{"formula": "monoclinic VF5", "sg": "Cc", "case": "at p = 0.5 GPa", "xc": "HSE06+D3(BJ)", "lowest optical phonon at the zone centre (negative if imaginary) [cm⁻¹]": -32.99}
{"formula": "CsMgZnBO3Br2", "sg": "R3", "xc": "r²SCAN", "mean electron effective mass [electron masses]": 0.45}
{"formula": "rhombohedral Sc2Au2C", "sg": "R-3m", "xc": "PET-OMat-S (machine-learned potential)", "formation energy [eV per atom]": -0.55}
{"formula": "cubic IrPdHf2", "sg": "Fm-3m", "xc": "r²SCAN", "volume [Å³ per atom]": 17.7}
{"formula": "Y2OS2", "sg": "Cmc21", "xc": "MACE-MPA-0+D3(BJ) (machine-learned potential)", "volume [Å³ per atom]": 19.2, "lab value": "Y2OS2 (P21/c): volume 19.20 Å³/atom (293 K, diffraction)"}
{"formula": "orthorhombic CuIr3", "sg": "Cmmm", "case": "uniaxial [100] strain of +2.4%, laterally clamped", "xc": "optB88-vdW", "density of states within about 0.2 eV of the Fermi level [states/eV per atom]": 1.635, "mean Fermi velocity [10⁵ m/s]": 2.986, "energy relative to the unstrained cell [meV/atom]": 10.70, "uniaxial stress, positive in tension [GPa]": 9.585}
{"formula": "CsRbLi2Hg2Te4", "sg": "Cmm2", "xc": "GGA-PBEsol", "lowest optical phonon at the zone centre (negative if imaginary) [cm⁻¹]": 14.70, "mean electronic relative permittivity": 6.013, "long-wavelength refractive index (mean over directions)": 2.452}
{"formula": "tetragonal Hf4RhGa", "sg": "P4/mmm", "xc": "PET-MAD-S 1.6 (machine-learned potential)", "remark": "without LO-TO splitting", "highest zone-center phonon frequency [cm⁻¹]": 179}
{"formula": "orthorhombic TiWPtAl3", "sg": "Amm2", "xc": "r²SCAN", "density of states within about 0.2 eV of the Fermi level [states/eV per atom]": 0.333, "Drude plasma energy (mean over directions) [eV]": 2.937, "resistivity times mean free path, ρλ (mean over directions) [10⁻¹⁶ Ω m²]": 25.50}
{"formula": "tetragonal Rb2Mg2SbBi", "sg": "P4mm", "xc": "HSE", "calculated band gap [eV]": 1.31}
{"formula": "cubic CoAl2", "sg": "Fm-3m", "xc": "GGA-PBEsol", "bulk modulus [GPa]": 125}
{"formula": "monoclinic Ge2PtSe3S3", "sg": "Cm", "xc": "r2SCAN+rVV10", "mean electron effective mass [electron masses]": 0.45}
{"formula": "cubic LiHfRhPb", "sg": "F-43m", "xc": "HSE", "calculated band gap [eV]": 1.59}
{"formula": "orthorhombic Cd3HgS3Te", "sg": "Pmm2", "xc": "GGA-PBEsol", "remark": "without LO-TO splitting", "highest zone-center phonon frequency [cm⁻¹]": 268}
{"formula": "orthorhombic PbMg3SSe3", "sg": "Pmm2", "xc": "PET-OMat-S (machine-learned potential)", "lowest optical phonon at the zone centre (negative if imaginary) [cm⁻¹]": 33.78}
{"formula": "tetragonal Ti4CoCu3", "sg": "P4mm", "xc": "GGA-PBEsol", "volume [Å³ per atom]": 13.6}
{"formula": "GaAl2N2Sb", "sg": "I-4m2", "case": "on the lattice of GaAl2N2As", "xc": "DFT-LDA", "density of states within about 0.2 eV of the Fermi level [states/eV per atom]": 0.257}
{"formula": "trigonal CaSn2Te3", "sg": "P-3m1", "xc": "r²SCAN", "calculated smallest direct gap [eV]": 0.812}
{"formula": "kesterite Ag2ZnSnTe4", "case": "under biaxial strain of +2.25% in the (001) plane, other dimensions fixed", "xc": "DFT-LDA", "energy relative to the unstrained cell [meV/atom]": 10.02, "mean in-plane stress, positive in tension [GPa]": 2.214}
{"formula": "Ti2WNi", "sg": "Fm-3m", "case": "+1% uniaxial strain along [001]", "xc": "HSE", "volume [Å³ per atom]": 14.5}
{"formula": "orthorhombic Ga4P3As", "sg": "Pmm2", "xc": "GGA-PBEsol", "volume [Å³ per atom]": 20.7}
{"formula": "In5P4Sb", "sg": "I-4", "case": "on the lattice of In5As4Sb", "xc": "r²SCAN", "remark": "without LO-TO splitting", "highest zone-center phonon frequency [cm⁻¹]": 296}
{"formula": "kesterite Ag2ZnSiS4", "xc": "SOGGA", "mean electronic relative permittivity": 6.745, "long-wavelength refractive index (mean over directions)": 2.597, "birefringence (extraordinary less ordinary index)": -0.085}
{"formula": "hexagonal close-packed Zn", "case": "relaxed from Cmcm", "xc": "r2SCAN+D3(BJ)", "density of states within about 0.2 eV of the Fermi level [states/eV per atom]": 0.168, "mean Fermi velocity [10⁵ m/s]": 15.32, "Drude plasma energy (mean over directions) [eV]": 9.379, "Drude plasma energy (in the basal plane) [eV]": 8.594, "Drude plasma energy (along c) [eV]": 10.78, "resistivity times mean free path, ρλ (mean over directions) [10⁻¹⁶ Ω m²]": 9.154, "lab value": "plasma energy 10 eV, plasma energy 10.01 eV"}